First-principles data

compound; space group; functional; V/N [A^3/atom]; expt.
CaIrCl6; C2/m, No. 12; r²SCAN+rVV10; 28.1; -
U6Co12Ge4C; Im-3m, No. 229; r2SCAN; 14.4; -
CsFe2Cl6; C2, No. 5; r²SCAN+U+rVV10; 32.4; -
Tl2AcNpSe4; P2/m; r²SCAN+rVV10; 32.0; -
EuNpP2; R-3m, No. 166; r2SCAN; 24.7; -
Na2Lu(CO3)2F; C2/c, No. 15; r2SCAN; 12.1; volume 12.53 Å³/atom (293 K, diffraction)
Sr2ZnGa3Al4; P-4m2; r2SCAN; 20.9; -
Mn3Cr3Te8; R-3m, No. 166; r²SCAN+rVV10; 27.2; -
C8H10Cl2O4Pb2; P21/c; r²SCAN+rVV10; 10.9; volume 11.29 Å³/atom (296 K, diffraction)
CrSiF6·4H2O; P21/c; r²SCAN+U+rVV10; 8.8; -
Hf2TiNi2Pd2As4; Pm; r2SCAN; 16.5; -
Hf4Fe3Pd; Pmmm, No. 47; r2SCAN; 16.4; -
La12RhIr6; R-3, No. 148; r2SCAN; 30.6; -
Zr2MoAl3; R-3m; r2SCAN; 17.9; -
NaLiMgSn; F-43m, No. 216; r2SCAN; 21.5; -
K3CuZn2F9; C2/m, No. 12; r2SCAN; 13.2; -
Sr4ZnIn3; P4/mmm, No. 123; r2SCAN; 32.5; -
Fe3NiSb4; P2/m, No. 10; r2SCAN; 18.2; -
Cu(PF6)F; Imma, No. 74; r²SCAN+U; 12.9; -
NbV2Ru3; Pmma, No. 51; r2SCAN; 14.3; -
SbTe3; C2/m, No. 12; r²SCAN+rVV10; 31.2; -
Sr2GaAlTe5; Cmc21; r²SCAN+rVV10; 31.6; -
AgI4; P1; r²SCAN+rVV10; 38.6; -
Zr3SbS8; R-3m, No. 166; r²SCAN+rVV10; 23.6; -
Pd3PtCu2; Cmmm, No. 65; r2SCAN; 13.9; -
Rb5I4Cl; Immm; r²SCAN+rVV10; 45.9; -
Ni2RhTe4; Imma; r2SCAN; 22.3; -
Cs3Ag2Cl2F5; I4/mmm, No. 139; r2SCAN; 22.3; -
Ti2Mn3Ge; R-3m; r2SCAN; 14.2; -
CsNdGeI6; P312, No. 149; r²SCAN+rVV10; 48.4; -
Ra2VSe4; P21/m, No. 11; r²SCAN+rVV10; 31.7; -
C10H10LiNO3; C2, No. 5; r²SCAN+rVV10; 9.1; -